Calculations on Si2Ge3C (space group Imm2) with SCAN+rVV10 yield a volume of 18 Å³ per atom.
With rVV10, we obtain for GePb2Se8Sn (space group P2/m) a density of 5.814 g/cm³, a mean distance to the nearest neighbour of 2.652 Å, a lattice constant a of 7.631 Å, a lattice constant b of 4.286 Å, a lattice constant c of 11.31 Å and a β of the conventional cell of 107.1 °.
With DFT-PBEsol, we obtain for the Ta-Al compound TaAl (space group Cmcm) (remark: without LO-TO splitting) a highest zone-center phonon of 404 cm⁻¹.
Calculations on the cesium erbium sulfide CsErS2 (space group R-3m) (biaxially strained by +2.4% in the (0001) plane, cell otherwise fixed) with PBEsol+SOC yield a magnetic moment of 0.7 μB per atom.
Calculations on the rhenium boride ReB2 (space group R-3m) (-1.6% isotropic strain within the (10-10) plane) with PET-OMAD-S (machine-learned potential) yield a lowest optical phonon at the zone centre (negative if imaginary) of 91.79 cm⁻¹.
With TM, we obtain for the magnesium silver gallium telluride Mg2AgGaTe4 (space group I-42m) (uniaxial strain ε = +4.5% along [001]) a volume of 32 Å³ per atom.
With TM, we obtain for Fe5Ge (space group Cmmm) a calculated band gap of 0.0 eV.
Calculations on AlAs3In3N (space group Cm) (in the In3AlNP3 lattice) with DFT-r2SCAN (remark: without LO-TO splitting) yield a highest zone-center phonon of 520 cm⁻¹.
With PET-OMat-S (machine-learned potential), we obtain for the magnesium vanadium oxide Mg3VO4 (space group Cmmm) (remark: not the ground state) a volume of 10 Å³ per atom.
Calculations on the manganese aluminum germanide Mn2AlGe (space group I4mm) with DFT-r2SCAN yield a lattice constant a of 2.743 Å, a lattice constant c of 14.15 Å, a density of 6.535 g/cm³, a mean distance to the nearest neighbour of 2.428 Å, a shortest distance from Mn to its first shell of neighbours of 2.336 Å and a longest distance from Mn to its first shell of neighbours of 2.930 Å.
Calculations on C2GeSnTi4 (space group P-6m2) with SevenNet-l3i5 (machine-learned potential) (remark: without LO-TO splitting) yield a highest zone-center phonon of 541 cm⁻¹.
Calculations on the sodium potassium bromide Na2K3Br5 (space group C2/m) with DFT-PBEsol yield a formation energy of -1.8 eV per atom.
Calculations on AgO3SVZn (space group P1) with PBEsol+U (remark: doubtful) yield a hole mass (harmonic mean over directions) of 1.639 m_e.
With PET-OMat-S (machine-learned potential), we obtain for the Sc-Zr-Ti-Co compound Sc3Zr2TiCo6 (space group Cmmm) (biaxially strained by +2.4% in the (001) plane, cell otherwise fixed) (remark: without LO-TO splitting) a highest zone-center phonon of 276 cm⁻¹.
Calculations on the magnesium lithium nitride MgLiN (space group P42/mmc) with DFT-PBEsol yield a formation energy of -0.6 eV per atom.
With DFT-r2SCAN, we obtain for the cesium rubidium bismuth fluoride CsRb2BiF6 (space group R3) (biaxially strained by +1% in the (0001) plane, cell otherwise fixed) a mean distance to the nearest neighbour of 2.443 Å, a shortest distance from F to its first shell of neighbours of 2.206 Å and a longest distance from F to its first shell of neighbours of 2.343 Å.
With HISS+SOC, we obtain for the lead zinc telluride PbZnTe2 (space group P3m1) a calculated band gap of 0.6 eV.
With HSE06+D3(BJ), we obtain for the zirconium molybdenum sulfide ZrMoS4 (space group Pm) (-1.5% isotropic strain within the (001) plane) a lowest optical phonon at the zone centre (negative if imaginary) of 88.21 cm⁻¹.
With rev-vdW-DF2, we obtain for SiSe2 (space group Pa-3) a density of states within about 0.4 eV of the Fermi level of 0.450 states/eV per atom and an energy relative to the I-42d structure of 372.3 meV/atom.
With BLYP, we obtain for Ca3MgO (space group Pm-3m) (remark: without LO-TO splitting) a highest zone-center phonon of 239 cm⁻¹.
Calculations on the copper zinc tin sulfide Cu2ZnSnS4 (space group I-4) (uniaxial strain ε = +2% along [001]) with DFT-HSE06 yield a lattice constant a of 5.412 Å, a lattice constant c of 11.09 Å, a density of 4.492 g/cm³, a mean distance to the nearest neighbour of 2.349 Å, a shortest distance from Cu to its first shell of neighbours of 2.335 Å and a longest distance from Cu to its first shell of neighbours of 2.339 Å. In experiments on unstrained Cu2ZnSnS4 (kesterite, I-4), a = 5.434, c = 10.842 Å (X-ray powder diffraction) and the density is 4.56 g/cm³.
Calculations on the lead cadmium telluride PbCd4Te5 (space group Imm2) with DFT (LDA) yield a formation energy of -0.3 eV per atom.
With vdW-DF3-opt2, we obtain for MgSc2Ru (space group P4/mmm) a formation energy of -0.4 eV per atom.
With r2SCAN+SOC, we obtain for the calcium copper silicide CaCu2Si (space group P63/mmc) a volume of 18 Å³ per atom.